When the Cd2ZnTe3 (11-20) surface [No. 156] (thickness t = 9.0 Å) is calculated with PBE+D3(BJ), the computed min. direct gap is 1.601 eV.

When the ordered Cd0.5Zn0.5Te (11-20) surface [No. 156] (thickness t = 4.4 Å) is calculated with GLLB-SC, the computed min. direct gap is 4.170 eV.

When the ordered Hf0.5Zr0.5O2 (010) surface [No. 59] (thickness t = 3.6 Å) is calculated with GGA-PBEsol, the computed min. direct gap is 3.716 eV.

When Sb2SeTe2 [No. 160] is calculated with HSE, the computed min. direct gap is 0.296 eV. In the lab, Sb2SeTe2 (alloy, R-3m) shows a band gap of 0.38 eV (4.2 K, infrared transmission).

We ran GGA-PBE on the MgLiP (10-10) surface [No. 189] (thickness t = 11.3 Å) and found that its computed min. direct gap is 0.822 eV.

When the InGaTe5 (100) surface [No. 82] (thickness t = 7.9 Å) is calculated with HSE06@PBE, the computed min. direct gap is 1.879 eV.

When a sheet of WMo3S8 [Pm] (1 layer) is calculated with HSE06@PBE, the computed min. direct gap is 2.408 eV.

When the ordered AlP0.5As0.5 (100) surface [No. 115] (thickness t = 17.9 Å) is calculated with GGA-PBE, the computed min. direct gap is 1.377 eV.

We ran rev-vdW-DF2 on rhombohedral aluminum carbide and found that its computed min. direct gap is 2.040 eV.

When SrSbSe2F [No. 129] is calculated with HSE06@PBE (remark: doubtful: the gap is so narrow that the bands may be crossed or inverted), the computed min. direct gap is 0.086 eV.

When the Cr2NCl (11-20) surface [No. 156] (thickness t = 4.7 Å) is calculated with GGA-PBE (remark: doubtful: the gap is so narrow that the bands may be crossed or inverted), the computed min. direct gap is 0.090 eV.

We ran PBE0@PBE on the (11-20) surface of Pb2SSe [R-3m] (10.8 Å film) and found that its computed min. direct gap is 1.243 eV. Experiment gives bulk PbS0.5Se0.5 (alloy, Fm-3m) a band gap of 0.33 eV (300 K).